Computed values

Compound, Space group, System, Theory, Result, measured
PdSnS, P213, (201) surface, r2SCAN meta-GGA, E_surf 0.93 J/m2, -
Ba3N2O12Si6, P-3, (0001) face, r2SCAN meta-GGA, ionization potential 4.39 eV, -
AcOSn, P4/nmm, (102) face, r2SCAN meta-GGA, work function φ 2.68 eV, -
Cl40PbTl24Zn7, I-4m2, (110) face, r2SCAN meta-GGA, E_surf 0.15 J/m2, -
CoLu2Ru3, R-3m, -, r2SCAN meta-GGA, site magnetic moment (max.) 1.53 μ_B; saturation magnetization 0.10 T; absolute spin polarisation at the Fermi level 26 %; energy by which FM order is favored over the best competing order 30 meV per magnetic atom, -
NiO15V9, P-1, (01-2) face, r2SCAN meta-GGA, E_surf 1.36 J/m2, -
CdZnSi2P4, I-4, interstitial H, "the study of a defect (r²SCAN, against HSE06's band edges)", "formation energy of the defect with the Fermi level at mid-gap, under growth conditions that favour it 1.52 eV", -
CuS2Sc, P3m1, (10-12) face, "HSE06, as a correction to r²SCAN+rVV10", IP_HSE06 5.53 eV; hybrid-functional (HSE06) electron affinity at the most stable facet 3.67 eV, -
CMgN2, R-3m, -, r²SCAN+rVV10, average volume per atom 10.8 Å³/atom, -
Y5Sb4Se, Immm, -, r²SCAN+rVV10, total magnetic moment per atom 0.00 μB per atom, -
KS2Y, R-3m, -, HSE06 hybrid DFT, theoretical E_gap 3.29 eV, "KS2Y (R-3m): band gap = 4.01 eV (doped, band edge in photoluminescence excitation)"
P2S8Zn3, P-4n2, -, "the study of doping limits (r²SCAN, against HSE06's band edges)", CBM energy minus n-type Fermi-level pinning energy 1.67 eV; VBM-referenced Fermi energy at the hole-doping limit 0.64 eV, -